DFT results

Sn₂ZrS₆ (space group C2/m) was studied in HSE06+D3(BJ), where its volume equals 21.8 Å^3/atom.

Within PET-OMAD-S (machine-learned potential), In₂NP (space group P3m1) (at 1.5 GPa) (remark: without LO-TO splitting) is found to have a maximum zone-center phonon frequency (no LO-TO splitting) of 532 1/cm.

Within WC, AlSc₂N₃ (space group C2/m) (remark: doubtful: the gap is so narrow that the bands may be inverted) is found to have an electron band mass of 0.29 m_e.

GaCuNa₂F₆ (space group C2/m) (at the lattice parameters of Ag₂CuGaF₆) was studied in DFT (r2SCAN) (remark: without LO-TO splitting), where its maximum zone-center phonon frequency (no LO-TO splitting) equals 539 1/cm.

Pb₃SiGe₄ (space group Amm2) was studied in vdW-DF-cx, where its electronic density of states near the Fermi level (within about 0.2 eV) equals 0.203 states/eV per atom.

Within SevenNet-l3i5 (machine-learned potential), VTa₂B₄ (space group Immm) is found to have a bulk modulus B0 of 291 GPa.

GaAlIn₂S₂Se₂ (space group Pm) was studied in rev-vdW-DF2, where its calculated electronic band gap equals 0.75 eV.

Within DFT (PBEsol), Li2GeSe3 (space group Imm2) (+1% biaxial strain in the (001) plane) is found to have a volume of 23.3 Å^3/atom.

Within r²SCAN+rVV10, V₂B₃ (space group Cmcm) is found to have a calculated electronic band gap of 0.00 eV.

Within DFT (LDA), Al₂ZnSe₄ (space group P4̄2m) (+0.75% uniaxial deformation along [110]) is found to have a volume of 22.8 Å^3/atom. As measured, unstrained Al2ZnSe4 (I-4) has a volume of 23.58 Å³/atom (diffraction).

Within optB88-vdW, Mg₂SrTeO₆ (space group R3̄) (at 7.5 GPa) is found to have a calculated minimum direct band gap of 3.855 eV.

Within DFT (r2SCAN), Zn₂AuSrGe (space group I4mm) (at the lattice parameters of CaAuZn₂Ge) is found to have a ρ0λ along c of 12.51 10⁻¹⁶ Ω m².